DFT results

## AsGe2In (Pmm2, orthorhombic), temperature: 300
Boltzmann equation in r2SCAN+rVV10 results
remark: without scattering by electrons
mean lattice thermal conductivity in r2SCAN with dispersion forces at 300 K: 13.4 W/(m K)
lattice thermal conductivity in its worst direction at 300 K by the Boltzmann equation in r2SCAN: 11.72 W/(m K)
ratio of the best direction's lattice thermal conductivity to the worst's at 300 K by the Boltzmann equation in r2SCAN: 1.38

## zinc-blende Sn0.5Si0.5, temperature: 300
Boltzmann equation in r2SCAN+rVV10 results
mean lattice thermal conductivity in r2SCAN with dispersion forces at 300 K: 79.5 W/(m K)
lattice thermal conductivity in its worst direction at 300 K by the Boltzmann equation in r2SCAN: 79.50 W/(m K)
ratio of the best direction's lattice thermal conductivity to the worst's at 300 K by the Boltzmann equation in r2SCAN: 1.00
mean width of the phonons, as a share of their frequency, at 300 K by the Boltzmann equation in r2SCAN: 0.14 %
share of the lattice thermal conductivity that is tunnelling between modes at 300 K by the Boltzmann equation in r2SCAN: 0.35 %

## ordered BeTe0.8Se0.2 (I-4, tetragonal), temperature: 300
Boltzmann equation in r2SCAN+rVV10 results
mean lattice thermal conductivity in r2SCAN with dispersion forces at 300 K: 40.5 W/(m K)
lattice thermal conductivity in its worst direction at 300 K by the Boltzmann equation in r2SCAN: 40.34 W/(m K)
ratio of the best direction's lattice thermal conductivity to the worst's at 300 K by the Boltzmann equation in r2SCAN: 1.01
mean width of the phonons, as a share of their frequency, at 300 K by the Boltzmann equation in r2SCAN: 0.24 %
share of the lattice thermal conductivity that is tunnelling between modes at 300 K by the Boltzmann equation in r2SCAN: 0.24 %

## Al4Sb2SnTe (I-4, tetragonal), temperature: 300
Boltzmann equation in r2SCAN+rVV10 results
mean lattice thermal conductivity in r2SCAN with dispersion forces at 300 K: 26.1 W/(m K)
lattice thermal conductivity in its worst direction at 300 K by the Boltzmann equation in r2SCAN: 24.04 W/(m K)
ratio of the best direction's lattice thermal conductivity to the worst's at 300 K by the Boltzmann equation in r2SCAN: 1.13
mean width of the phonons, as a share of their frequency, at 300 K by the Boltzmann equation in r2SCAN: 0.47 %
share of the lattice thermal conductivity that is tunnelling between modes at 300 K by the Boltzmann equation in r2SCAN: 0.42 %

## ordered ZrRu2Sn0.5Ge0.5 (P4/mmm, tetragonal), temperature: 300
Boltzmann equation in r2SCAN+rVV10 results
remark: without scattering by electrons
mean lattice thermal conductivity in r2SCAN with dispersion forces at 300 K: 17.2 W/(m K)
lattice thermal conductivity in its worst direction at 300 K by the Boltzmann equation in r2SCAN: 16.93 W/(m K)
ratio of the best direction's lattice thermal conductivity to the worst's at 300 K by the Boltzmann equation in r2SCAN: 1.02

## Cs-Mn-Bi compound CsMnBi (P4/nmm, tetragonal), temperature: 300
Boltzmann equation in r2SCAN+rVV10 results
remark: without scattering by spins
mean lattice thermal conductivity in r2SCAN with dispersion forces at 300 K: 2.21 W/(m K)
lattice thermal conductivity in its worst direction at 300 K by the Boltzmann equation in r2SCAN: 0.84 W/(m K)
ratio of the best direction's lattice thermal conductivity to the worst's at 300 K by the Boltzmann equation in r2SCAN: 3.46

## rock-salt magnesium sulphide (Fm-3m, cubic), temperature: 300
Boltzmann equation in r2SCAN+rVV10 results
mean lattice thermal conductivity in r2SCAN with dispersion forces at 300 K: 19.0 W/(m K)
lattice thermal conductivity in its worst direction at 300 K by the Boltzmann equation in r2SCAN: 19.05 W/(m K)
ratio of the best direction's lattice thermal conductivity to the worst's at 300 K by the Boltzmann equation in r2SCAN: 1.00
mean width of the phonons, as a share of their frequency, at 300 K by the Boltzmann equation in r2SCAN: 1.21 %
share of the lattice thermal conductivity that is tunnelling between modes at 300 K by the Boltzmann equation in r2SCAN: 0.98 %

## Al3AsSSe2 (Cm, monoclinic), temperature: 300
Boltzmann equation in r2SCAN+rVV10 results
mean lattice thermal conductivity in r2SCAN with dispersion forces at 300 K: 14.1 W/(m K)
lattice thermal conductivity in its worst direction at 300 K by the Boltzmann equation in r2SCAN: 8.96 W/(m K)
ratio of the best direction's lattice thermal conductivity to the worst's at 300 K by the Boltzmann equation in r2SCAN: 2.23
mean width of the phonons, as a share of their frequency, at 300 K by the Boltzmann equation in r2SCAN: 0.65 %
share of the lattice thermal conductivity that is tunnelling between modes at 300 K by the Boltzmann equation in r2SCAN: 0.37 %

## ordered Ga0.5Al0.5Sb (I-42d, tetragonal), temperature: 300
Boltzmann equation in r2SCAN+rVV10 results
mean lattice thermal conductivity in r2SCAN with dispersion forces at 300 K: 41.9 W/(m K)
lattice thermal conductivity in its worst direction at 300 K by the Boltzmann equation in r2SCAN: 40.12 W/(m K)
ratio of the best direction's lattice thermal conductivity to the worst's at 300 K by the Boltzmann equation in r2SCAN: 1.07
mean width of the phonons, as a share of their frequency, at 300 K by the Boltzmann equation in r2SCAN: 0.43 %
share of the lattice thermal conductivity that is tunnelling between modes at 300 K by the Boltzmann equation in r2SCAN: 0.36 %

## SSeTi (P-3m1, trigonal), temperature: 300
Boltzmann equation in r2SCAN+rVV10 results
mean lattice thermal conductivity in r2SCAN with dispersion forces at 300 K: 5.91 W/(m K)
lattice thermal conductivity in its worst direction at 300 K by the Boltzmann equation in r2SCAN: 1.93 W/(m K)
ratio of the best direction's lattice thermal conductivity to the worst's at 300 K by the Boltzmann equation in r2SCAN: 4.09
mean width of the phonons, as a share of their frequency, at 300 K by the Boltzmann equation in r2SCAN: 3.40 %
experimental value: SSeTi (alloy, P-3m1): thermal conductivity 0.96 W/(m K) (300 K, less the electrons' part)

## zinc beryllium telluride (ZnBe3Te4) (I-42m, tetragonal), temperature: 300
Boltzmann equation in r2SCAN+rVV10 results
mean lattice thermal conductivity in r2SCAN with dispersion forces at 300 K: 22.8 W/(m K)
lattice thermal conductivity in its worst direction at 300 K by the Boltzmann equation in r2SCAN: 21.20 W/(m K)
ratio of the best direction's lattice thermal conductivity to the worst's at 300 K by the Boltzmann equation in r2SCAN: 1.12
mean width of the phonons, as a share of their frequency, at 300 K by the Boltzmann equation in r2SCAN: 0.42 %
share of the lattice thermal conductivity that is tunnelling between modes at 300 K by the Boltzmann equation in r2SCAN: 0.34 %

## cesium thallium tin sulfide (CsTlSn2S3) (C2, monoclinic), temperature: 300
Boltzmann equation in r2SCAN+rVV10 results
mean lattice thermal conductivity in r2SCAN with dispersion forces at 300 K: 0.45 W/(m K)
lattice thermal conductivity in its worst direction at 300 K by the Boltzmann equation in r2SCAN: 0.32 W/(m K)
ratio of the best direction's lattice thermal conductivity to the worst's at 300 K by the Boltzmann equation in r2SCAN: 1.90
mean width of the phonons, as a share of their frequency, at 300 K by the Boltzmann equation in r2SCAN: 5.82 %
share of the lattice thermal conductivity that is tunnelling between modes at 300 K by the Boltzmann equation in r2SCAN: 34.55 %

## zinc-blende aluminium phosphide (F-43m, cubic), temperature: 300
Boltzmann equation in r2SCAN+rVV10 results
mean lattice thermal conductivity in r2SCAN with dispersion forces at 300 K: 105.7 W/(m K)
lattice thermal conductivity in its worst direction at 300 K by the Boltzmann equation in r2SCAN: 105.66 W/(m K)
ratio of the best direction's lattice thermal conductivity to the worst's at 300 K by the Boltzmann equation in r2SCAN: 1.00
mean width of the phonons, as a share of their frequency, at 300 K by the Boltzmann equation in r2SCAN: 0.30 %
share of the lattice thermal conductivity that is tunnelling between modes at 300 K by the Boltzmann equation in r2SCAN: 0.00 %
experimental value: thermal conductivity 0.9 W/(cm K) (zincblende)

## chalcopyrite CdSnP2 (I-42d), temperature: 300
Boltzmann equation in r2SCAN+rVV10 results
mean lattice thermal conductivity in r2SCAN with dispersion forces at 300 K: 16.6 W/(m K)
lattice thermal conductivity in its worst direction at 300 K by the Boltzmann equation in r2SCAN: 16.57 W/(m K)
ratio of the best direction's lattice thermal conductivity to the worst's at 300 K by the Boltzmann equation in r2SCAN: 1.00
mean width of the phonons, as a share of their frequency, at 300 K by the Boltzmann equation in r2SCAN: 0.48 %
share of the lattice thermal conductivity that is tunnelling between modes at 300 K by the Boltzmann equation in r2SCAN: 0.61 %
experimental value: thermal conductivity 14 W/(m K) (chalcopyrite, 300 K)

## Cs5RbIn2Bi2As2 (C2/m), temperature: 300
Boltzmann equation in r2SCAN+rVV10 results
mean lattice thermal conductivity in r2SCAN with dispersion forces at 300 K: 0.26 W/(m K)
lattice thermal conductivity in its worst direction at 300 K by the Boltzmann equation in r2SCAN: 0.17 W/(m K)
ratio of the best direction's lattice thermal conductivity to the worst's at 300 K by the Boltzmann equation in r2SCAN: 2.31
mean width of the phonons, as a share of their frequency, at 300 K by the Boltzmann equation in r2SCAN: 5.33 %
share of the lattice thermal conductivity that is tunnelling between modes at 300 K by the Boltzmann equation in r2SCAN: 37.76 %

## cesium thallium indium antimonide (Cs4TlInSb4) (Pnma, orthorhombic), temperature: 300
Boltzmann equation in r2SCAN+rVV10 results
mean lattice thermal conductivity in r2SCAN with dispersion forces at 300 K: 0.27 W/(m K)
lattice thermal conductivity in its worst direction at 300 K by the Boltzmann equation in r2SCAN: 0.23 W/(m K)
ratio of the best direction's lattice thermal conductivity to the worst's at 300 K by the Boltzmann equation in r2SCAN: 1.27
mean width of the phonons, as a share of their frequency, at 300 K by the Boltzmann equation in r2SCAN: 3.73 %
share of the lattice thermal conductivity that is tunnelling between modes at 300 K by the Boltzmann equation in r2SCAN: 33.06 %

## BeSSeZn (R3m, rhombohedral), temperature: 300
Boltzmann equation in r2SCAN+rVV10 results
mean lattice thermal conductivity in r2SCAN with dispersion forces at 300 K: 30.5 W/(m K)
lattice thermal conductivity in its worst direction at 300 K by the Boltzmann equation in r2SCAN: 26.77 W/(m K)
ratio of the best direction's lattice thermal conductivity to the worst's at 300 K by the Boltzmann equation in r2SCAN: 1.21
mean width of the phonons, as a share of their frequency, at 300 K by the Boltzmann equation in r2SCAN: 0.62 %
share of the lattice thermal conductivity that is tunnelling between modes at 300 K by the Boltzmann equation in r2SCAN: 0.28 %

## CsSbTe4 (P21/c, monoclinic), temperature: 300
Boltzmann equation in r2SCAN+rVV10 results
mean lattice thermal conductivity in r2SCAN with dispersion forces at 300 K: 0.43 W/(m K)
lattice thermal conductivity in its worst direction at 300 K by the Boltzmann equation in r2SCAN: 0.24 W/(m K)
ratio of the best direction's lattice thermal conductivity to the worst's at 300 K by the Boltzmann equation in r2SCAN: 2.57
mean width of the phonons, as a share of their frequency, at 300 K by the Boltzmann equation in r2SCAN: 4.70 %
share of the lattice thermal conductivity that is tunnelling between modes at 300 K by the Boltzmann equation in r2SCAN: 29.98 %

## GeTe2Tl (P21/c, monoclinic), temperature: 300
Boltzmann equation in r2SCAN+rVV10 results
mean lattice thermal conductivity in r2SCAN with dispersion forces at 300 K: 0.39 W/(m K)
lattice thermal conductivity in its worst direction at 300 K by the Boltzmann equation in r2SCAN: 0.33 W/(m K)
ratio of the best direction's lattice thermal conductivity to the worst's at 300 K by the Boltzmann equation in r2SCAN: 1.58
mean width of the phonons, as a share of their frequency, at 300 K by the Boltzmann equation in r2SCAN: 4.46 %
share of the lattice thermal conductivity that is tunnelling between modes at 300 K by the Boltzmann equation in r2SCAN: 19.06 %

## full-Heusler Fe2GeTi (Fm-3m, cubic), temperature: 300
Boltzmann equation in r2SCAN+rVV10 results
mean lattice thermal conductivity in r2SCAN with dispersion forces at 300 K: 46.4 W/(m K)
lattice thermal conductivity in its worst direction at 300 K by the Boltzmann equation in r2SCAN: 46.36 W/(m K)
ratio of the best direction's lattice thermal conductivity to the worst's at 300 K by the Boltzmann equation in r2SCAN: 1.00
mean width of the phonons, as a share of their frequency, at 300 K by the Boltzmann equation in r2SCAN: 0.17 %
share of the lattice thermal conductivity that is tunnelling between modes at 300 K by the Boltzmann equation in r2SCAN: 0.44 %

## ZnBeSe2 (I-42d), temperature: 300
Boltzmann equation in r2SCAN+rVV10 results
mean lattice thermal conductivity in r2SCAN with dispersion forces at 300 K: 18.5 W/(m K)
lattice thermal conductivity in its worst direction at 300 K by the Boltzmann equation in r2SCAN: 18.14 W/(m K)
ratio of the best direction's lattice thermal conductivity to the worst's at 300 K by the Boltzmann equation in r2SCAN: 1.03
mean width of the phonons, as a share of their frequency, at 300 K by the Boltzmann equation in r2SCAN: 0.51 %
share of the lattice thermal conductivity that is tunnelling between modes at 300 K by the Boltzmann equation in r2SCAN: 0.91 %